* CaHg7Zn24Se32 (Cm): HSEsol average volume per atom 23.9 A^3/atom
* GeAs4S8 (F-43m): r2SCAN+rVV10 average volume per atom 22.3 A^3/atom
* Sc8ZrN6 (scandium zirconium nitride) (C2/m): r2SCAN meta-GGA ρ_calc 4.21 g/cm^3, formation energy with respect to competing phases 56 meV/atom, atomisation energy per atom 6.15 eV atom⁻¹, electronic density of states at the Fermi level N(E_F) 0.48 per eV per atom
* Sr2Ru3O8 (strontium ruthenium oxide) (C2/m): r2SCAN meta-GGA largest atomic magnetic moment 1.06 Bohr magnetons, net magnetization 0.00 T, magnetic energy difference ΔE = E_other − E_FM (lowest-energy other order) -75 meV per magnetic atom
* PdBe3 (I4/mmm), (101) surface: r2SCAN meta-GGA workfunction 4.55 eV
* intermetallic NiCdBi(110) surface (F-43m), no spin: RPBE workfunction 4.09 eV
* ScCo2Si2 (I4/mmm): r2SCAN meta-GGA formation energy per atom -0.72 eV atom⁻¹
* Ag2HgGeTe4 (I-4): r2SCANh computed band gap 0.60 eV
* cubic perovskite KTO(100) surface: r2SCAN+rVV10 γ_surf 1.13 J/m²
* ScTiN2 (scandium titanium nitride) (I41/amd): r2SCAN meta-GGA computed band gap 0.00 eV
* Hf2ZrN4 (I-42d): r2SCAN meta-GGA average volume per atom 10.9 A^3/atom
* AlSiS (R-3m): derived from HSE06, and from the study of doping limits (r2SCAN+rVV10, against HSE06's band edges) energy difference between the n-type and p-type doping limits 2.46 eV
* Mn (P4132), (100) surface: BEEF-vdW, on RPBE's structures (remark: relaxed again to a volume 13% smaller than its try's) E_ads(H) from BEEF-vdW -0.57 eV, E_ads(N) from BEEF-vdW -1.47 eV, hydrogen adsorption energy minus nitrogen adsorption energy with the BEEF-vdW functional 0.89 eV
* intermetallic Ni2Ir13 (P-1): r2SCAN meta-GGA average volume per atom 13.8 A^3/atom
* intermetallic Sr3Ni2Ga3 (Cmcm): r2SCAN meta-GGA average volume per atom 23.6 A^3/atom
* orthorhombic BTO, wavelength: 589: HSE06 with independent particles absorption coefficient α at λ = 589 nm from the HSE06 band structure 0 per μm, electronic dielectric constant ε_∞ (HSE06, IPA) 4.59, Abbe number from the HSE06 band structure 26.4; vs lab value: BaTiO3 (tetragonal perovskite, P4mm): electronic permittivity 5.3 (single crystal, ellipsometry)
* Ta2VC3 (tantalum vanadium carbide) (C2/m): DFT (PBEsol) bulk modulus 330 GPa
* intermetallic Hf2Ir(100) surface (Fd-3m): r2SCAN meta-GGA γ_surf 2.04 J/m²
* V5SiB2 T2 phase(103) surface: r2SCAN meta-GGA γ_surf 3.39 J/m²
* intermetallic Mn2Fe5Al(113) surface (P4/mmm): r2SCAN meta-GGA workfunction 4.50 eV
* Ta4Nb2C5 (tantalum niobium carbide) (C2/m), dilute Cr impurity: r2SCAN meta-GGA dilute heat of solution of Cr 0.61 eV, solution enthalpy ΔH_sol of Cr at the solid solubility limit 0.61 eV, Cr-induced volume change per dopant atom -1.8 Å^3
* NaCdBi (Pnma): r2SCAN+rVV10 G 13 GPa, elastic modulus 34 GPa
* WC-type vanadium nitride(20-21) surface: r2SCAN meta-GGA γ_surf 3.25 J/m²
* ordered Hg0.5Cd0.5Te0.5Se0.5 (R3m), start: HSE06: G0W0 from HSE06 with spin-orbit coupling E_inv (G0W0, negative for inverted bands) 0.30 eV